crystal & space group & case & method & remark & result & lab value \\
\hline
monoclinic CaSbO$_{2}$Cl & P2$_{1}$/m, #11 & biaxially strained by -1% in the (001) plane & DD-r2SCANH+SOC & - & calculated minimum direct band gap 6.034 eV & - \\
chalcopyrite CuAlSe$_{2}$ & I-42d, #122 & - & r2SCAN+rVV10 & - & calculated E$_{g}$ 1.49 eV & band gap 2.6 eV \\
V2MoCu & Fm-3m & - & DFT (PBEsol) & - & calculated E$_{g}$ 0.00 eV & - \\
cubic ZrCr$_{2}$Mn & F-43m, #216 & - & r2SCAN meta-GGA & - & lowest optical phonon frequency at Γ (imaginary shown as negative) 239.0 1/cm & - \\
orthorhombic CuNCO & Cmcm, #63 & - & r2SCAN+D3(BJ) & - & electron effective mass 0.56 mₑ & - \\
monoclinic Si$_{2}$S$_{3}$O & C2, #5 & biaxially strained by +2% in the (010) plane & HSE12s & - & lowest optical phonon frequency at Γ (imaginary shown as negative) 98.81 1/cm & - \\
NbGa3 & I4/mmm & +1.6% uniaxial strain along [001] & DFT (PBEsol) & - & volume 15.6 Å³ per atom & unstrained NbGa3 (I4/mmm): volume 15.65 Å³/atom (293 K, diffraction) \\
tetragonal ScAl$_{5}$N$_{6}$ & P-4m2, #115 & - & GW (G0W0@r2SCAN) & - & calculated E$_{g}$ 4.14 eV & - \\
In3GaP3As & Pm & at 4 GPa & r2SCAN meta-GGA & without LO-TO splitting & highest phonon wavenumber at q = 0 (without LO–TO splitting) 372 1/cm & - \\
cubic Hf$_{2}$RuRh & Fm-3m, #225 & - & r2SCAN+D3(BJ)+SOC & - & density of electronic states g(E) within roughly 0.2 eV on either side of the Fermi level 0.760 states/eV per atom; mean carrier speed at the Fermi energy 4.153 10⁵ m/s & - \\
hexagonal YAgAs & P-6m2, #187 & constrained to the YPdAs lattice & r2SCAN meta-GGA & - & average nearest-neighbor distance ⟨d$_{NN}$⟩ 2.681 Å; average distance from the Ag site to its 3 nearest neighbors 2.458 Å & - \\
tetragonal W$_{2}$Pt & I4/mcm, #140 & - & EAM (force field) & - & single-crystal elastic constant C44 153.3 GPa; Poisson's ratio (Voigt–Reuss–Hill average) 0.343; polycrystalline longitudinal sound velocity 5.025 km s⁻¹; polycrystalline shear wave velocity 2.458 km s⁻¹; Debye temperature (elastic) 326.5 K & - \\